Simulation summary

tetragonal NaCuAsO$_{4}$ (I$\bar{4}$, No. 82) | PBEsol+U (remark: doubtful) | hole eff. mass (directional harmonic avg.): 3.030 mₑ
tetragonal ordered AuBr$_{0.5}$I$_{0.5}$ (P$\bar{4}$2$_{1}$m, No. 113) | r²SCAN-L (remark: doubtful: it includes the strain energy of another functional's geometry) | formation energy per atom: -0.2 eV/atom
wurtzite BeO (P63mc), +2% uniaxial strain along [1-100] | r²SCAN+D3(BJ) | average volume per atom: 7 Å^3/atom [expt.: unstrained BeO (P63mc): volume = 6.90 Å³/atom (diffraction)]
rhombohedral Lu$_{2}$PbF$_{2}$ (R$\bar{3}$m, No. 166) | rVV10 | average volume per atom: 20 Å^3/atom
monoclinic K$_{4}$AuBr$_{2}$Cl (P2/m, No. 10) | DFT-r2SCAN | avg. NN distance at the K site (6 neighbors): 3.276 Å
rhombohedral CsBiSeTe (R3m, No. 160) | HSEsol | calculated E$_{gap}$: 1.6 eV
orthorhombic Y$_{2}$Mn$_{2}$Ga (Cmmm, No. 65) | HSEsol | calculated E$_{gap}$: 0.0 eV
In6As5Sb (P3m1) | DFT-PBEsol | min. optical phonon freq. at Γ (imag. as negative): 24.53 cm⁻¹ | average lattice thermal conductivity at 300 K: 10.01 W/m-K | κ$_{L}$ (⊥ c, 300 K): 10.85 W/m-K | mean phonon thermal conductivity κ$_{ph}$ at 300 K, excluding phonon-isotope scattering: 10.02 W/m-K
rhombohedral CeOHI (R$\bar{3}$m, No. 166) | r²SCAN+D3(BJ) | hole eff. mass (directional harmonic avg.): 1.393 mₑ
rhombohedral AlSiTe (R$\bar{3}$m, No. 166) | rev-vdW-DF2 | bulk modulus K: 33 GPa
high-pressure clinoenstatite (MgSiO3) (C2/c), -2.25% biaxial strain in the (001) plane | AM05 | average volume per atom: 10 Å^3/atom [expt.: unstrained MgSiO3 (Pbca): volume = 10.43 Å³/atom (diffraction)]
orthorhombic Rb$_{2}$HgBi (Cmcm, No. 63) | DFT-HSE06 | formation energy per atom: -0.3 eV/atom